Computed values

With r²SCAN, we obtain for SrMg8Rh4 [I4/mmm, No. 139] a volume of 18.9 Å³ per atom.
Calculations on Cs3KPb2F9 [P-3m1, No. 164] with r²SCAN yield a volume of 21.9 Å³ per atom.
With r2SCAN+rVV10, we obtain for K2PuSe3 [C2/m, No. 12] a volume of 30.5 Å³ per atom.
With r²SCAN, we obtain for α-cristobalite BeF2 [P41212, No. 92] a volume of 11.7 Å³ per atom. In experiments on BeF2 (P6222), the volume is 12.43 Å³/atom (diffraction).
Calculations on CsKSiO3 [P-1] with r²SCAN yield a volume of 18.8 Å³ per atom.
Calculations on Cr5Se8 [P-3m1, No. 164] with r²SCAN yield a volume of 20.3 Å³ per atom.
With r2SCAN+rVV10, we obtain for Rb2Ag2SrI6 [C2/m] a volume of 43.5 Å³ per atom.
Calculations on Sr2(CN2)I2 [C2/m] with r2SCAN+rVV10 yield a volume of 27.4 Å³ per atom.
Calculations on Mo3Si4 [I4/mmm, No. 139] with r²SCAN yield a volume of 13.7 Å³ per atom.
With r²SCAN, we obtain for LiCuNpSe3 [Cmcm] a volume of 22.9 Å³ per atom.
Calculations on CrCo6Al5 [Cmmm, No. 65] with r²SCAN yield a volume of 11.4 Å³ per atom.
With r2SCAN+rVV10, we obtain for Tl2MgNpSe4 [P2/m, No. 10] a volume of 27.4 Å³ per atom.
With r2SCAN+U+rVV10, we obtain for CsHgFe2Cl8 [C2, No. 5] a volume of 29.1 Å³ per atom.
With r2SCAN+rVV10, we obtain for Tl3Ca2PaSe6 [C2/m, No. 12] a volume of 29.1 Å³ per atom.
Calculations on K2PtSeS [Imm2] with r2SCAN+rVV10 yield a volume of 25.0 Å³ per atom.
Calculations on HfPdGa2 [P4/mmm] with r²SCAN yield a volume of 16.4 Å³ per atom.
With r²SCAN, we obtain for Pu6P5Cl [C2/m, No. 12] a volume of 23.6 Å³ per atom.
Calculations on C10H4Cl4N2O2 [C2/c, No. 15] with r2SCAN+rVV10 yield a volume of 13.1 Å³ per atom. In experiments on it, the volume is 13.57 Å³/atom (173 K, diffraction).
With r²SCAN, we obtain for MgZnGa4 [Pmmm, No. 47] a volume of 17.5 Å³ per atom.
Calculations on C12H14ClN3 [P-1, No. 2] with r2SCAN+rVV10 yield a volume of 9.2 Å³ per atom.
Calculations on YRuIrSi2 [I-4m2] with r²SCAN yield a volume of 16.4 Å³ per atom.
With r²SCAN, we obtain for La2AgSn8 [P4/mmm, No. 123] a volume of 27.4 Å³ per atom.
Calculations on Sr2(PO4)I [P21/c, No. 14] with r²SCAN yield a volume of 20.0 Å³ per atom.
Calculations on Rh4Sn3Si [Pm, No. 6] with r²SCAN yield a volume of 17.6 Å³ per atom.
Calculations on CaZnAs [C2/m, No. 12] with r²SCAN yield a volume of 22.7 Å³ per atom.
Calculations on Cs2NaYbBr6 [Fm-3m, No. 225] with r2SCAN+rVV10 yield a volume of 34.6 Å³ per atom.
With r²SCAN, we obtain for HfZr5C4 [C2/m, No. 12] a volume of 15.5 Å³ per atom.
Calculations on Nb3Sb3O13 [Cm, No. 8] with r²SCAN yield a volume of 15.5 Å³ per atom.
With r²SCAN, we obtain for Co4Rh3 [I4/mmm, No. 139] a volume of 12.3 Å³ per atom.
Calculations on Fe2Ni9Rh [P4/mmm, No. 123] with r²SCAN yield a volume of 11.1 Å³ per atom.
Calculations on Ca3MgSn2 [Ibam, No. 72] with r²SCAN yield a volume of 30.5 Å³ per atom.
With r2SCAN+U+rVV10, we obtain for Tl3MnBr5 [I4/mcm, No. 140] a volume of 31.3 Å³ per atom.